| Compound | Space group | System | Theory | Remark | Result | experiment |
|---|---|---|---|---|---|---|
| Ga₆AlSb₇ | Cm | neutral antisite antimony on the gallium sublattice (Sb_Ga) (site 4 of 6), 42-atom supercell, referenced to the pure elements | SevenNet-0+D3(BJ) (machine-learned potential) | - | E_form 0.96 eV | - |
| Rh₃Pd | I4/mmm | - | r²SCAN | - | density of states within about 0.4 eV of the Fermi energy 1.452 states/eV per atom | - |
| ordered Sn₀.₂Ge₀.₄Si₀.₄ | P1 | - | r²SCAN | - | D_calc 4.467 g/cm^3; nearest-neighbor distance averaged over all atoms 2.450 Å; lattice parameter a 5.756 Å; cell length b 5.757 Å; cell parameter along the c axis 14.65 Å; average distance from Ge to its 4 nearest neighbors 2.474 Å | - |
| Ca₃Ru₄Ga₄ | I4̄3m | neutral calcium monovacancy (V_Ca), simulation box of 33 atoms | GGA-PBEsol | - | density of states within about 0.4 eV of the Fermi energy 0.727 states/eV per atom | - |
| NaAgZnSnS₄ | I4̄ | - | r²SCAN | - | isotropic shear modulus μ (Hill approximation) 14.22 GPa; E_Hill 39.02 GPa; frequency of the highest optical mode at Γ in the computed cell 342.0 cm⁻¹; mixing enthalpy with respect to I4̄2m Ag₂ZnSnS₄ and I4̄2m Na₂ZnSnS₄ -0.449 meV atom⁻¹; Hill-averaged Poisson ratio 0.372; isotropic aggregate V_P 4.237 km/s | - |
| TiCuSb | I4/mmm | neutral titanium monovacancy (V_Ti), 30-atom supercell, referenced to the pure elements | HSE | doubtful: it includes the strain energy of another functional's geometry | E_form 0.37 eV | - |
| Sr₃Au₂Ga₄(010) surface | C2/m | 4.5-Å-thick slab | r²SCAN | - | E_surf 0.84 J/m2 | - |
| ordered In₀.₇₅Al₀.₂₅As | Amm2 | gallium-on-indium substitution (Ga_In) (site 1 of 2), on 1 of 12 sublattice sites | r²SCAN | - | ΔE_sub -0.05 eV | - |
| NaSO₄ | P1̄ | - | HSE | - | lattice parameter a 4.876 Å; cell length b 5.715 Å; cell parameter along the c axis 6.079 Å; D_calc 2.496 g/cm^3; nearest-neighbor distance averaged over all atoms 1.595 Å; shortest interatomic distance d_min 1.438 Å | a = 4.78, b = 5.575, c = 6.091 Å (single crystal, 150 K, single-crystal X-ray diffraction, on the paper's own axes), density 2.4 g/cm³ (298 K) |
| CrMoF6 | R-3 | - | r²SCAN | - | lattice parameter a 5.032 Å; cell parameter along the c axis 13.82 Å | - |
| Ti₃Nb₃Al₁₀ | Cmmm | zirconium-on-niobium substitution (Zr_Nb) (next to 12 Al), on 1 of 6 sublattice sites | SOGGA | - | density of states within about 0.4 eV of the Fermi energy 0.550 states/eV per atom | - |
| ordered Rb₀.₈K₀.₂H(112̄0) surface | R3̄m | 6.2-Å-thick slab | LDA | doubtful: it includes the strain energy of another functional's geometry | E_surf 0.37 J/m2 | - |
| ZrV₃C₄ | R3̄m | oxygen-on-carbon substitution (O_C) (next to 6 V), on 1 of 16 sublattice sites | HSE | - | density of states within about 0.4 eV of the Fermi energy 0.290 states/eV per atom | - |
| ordered Mg₀.₅Cd₀.₂₅Hg₀.₂₅Te | Amm2 | bismuth-on-tellurium substitution (Bi_Te) (next to 1 Cd, 1 Hg and 2 Mg), on 1 of 16 sublattice sites | GGA-PBEsol | - | ΔE_sub 2.05 eV | - |
| ScAg₈Zn₄ | C2/m | neutral silver monovacancy (V_Ag) (12-fold site), simulation box of 26 atoms | WC | - | density of states within about 0.4 eV of the Fermi energy 0.439 states/eV per atom | - |
| LuCoH₃(100) surface | Cmcm | 3.5-Å-thick slab | GGA-PBEsol | - | magnetization M 0.20 μ_B/atom | - |
| YRhPt | Imma | neutral antisite platinum on the yttrium sublattice (Pt_Y), simulation box of 36 atoms | r2SCAN+SOC | - | density of states within about 0.4 eV of the Fermi energy 0.679 states/eV per atom | - |
| tantalum hemicarbide(101̄1) surface | P3̄1m | 10.1-Å-thick slab | vdW-DF3-opt1 | - | workfunction 3.57 eV | - |
| ordered HfS₀.₂Se₁.₈ | P3m1 | neutral interstitial oxygen atom (Oᵢ), 45-atom supercell, referenced to the pure elements | rVV10 | - | E_form -1.87 eV | - |
| cubic mercuric fluoride | - | zinc-on-mercury substitution (Zn_Hg), on 1 of 16 sublattice sites | HSE | doubtful: it includes the strain energy of another functional's geometry | ΔE_sub -2.68 eV | - |
| Zn₂VO₄ | Fd3̄m | - | r²SCAN | - | mean atomic volume 10.6 Å^3/atom | - |
| LiAgGa₂S₄ | I4̄ | zinc-on-silver substitution (Zn_Ag), on 1 of 4 sublattice sites | r²SCAN | - | ΔE_sub 0.73 eV | - |
| GdNiAl(101̄0) surface | P6̄2m | 11.8-Å-thick slab | HISS | - | workfunction 2.93 eV | - |
| ilmenite-type ZnTiO3 | R-3 | Ir substituting for Ti, 12.5% Ir | N12 | - | total magnetic moment per cell 0.999 μ_B; highest spin magnetic moment among all atomic sites 0.575 μ_B | - |
| Ir₆NiGa₅ | - | film, in (001) orientation,, ≈13-Å-thick layer, film plane {110} in the underlying cubic frame, outermost Ga exchanged for In | TM | doubtful | workfunction 4.64 eV | - |
| PdCuGaO₄ | Imma | neutral antisite gallium on the copper sublattice (Ga_Cu), simulation box of 28 atoms | PBEsol0 | doubtful: the moment doesn't fit the electron count, so bands are partly filled on this k-mesh | calculated occupied-unoccupied gap 0.000 eV; total magnetic moment per cell 1.75 μ_B; highest spin magnetic moment among all atomic sites 0.568 μ_B | - |
| Ti3Ru2Au | P4/mmm | (101) surface, 11.6 Å film | r²SCAN | - | calculated E_g 0.00 eV | - |
| Au3In5Sb | Imm2 | (010) surface, 7.0 Å film | r²SCAN | - | E_surf 0.61 J/m2 | - |
| Y₅RhAu₄(110) surface | P4/mmm | 5.0-Å-thick slab | r²SCAN | - | E_surf 1.05 J/m2 | - |
| Pt5NiGe3 | Cm | neutral Ge vacancy (next to 2 Ni and 7 Pt), 27-atom cell, from the pure elements | HSE | doubtful: it includes the strain energy of another functional's geometry | E_form 3.12 eV | - |
| Fr₂ZnTe₂ | C2/c | iodine-on-tellurium substitution (I_Te), on 1 of 12 sublattice sites | GGA-PBEsol | doubtful | ΔE_sub 0.26 eV | - |
| Zn₃S₂Se(112̄0) surface | P3m1 | 7.7-Å-thick slab | PBEsol+D3(BJ) | - | ionization energy 5.94 eV | - |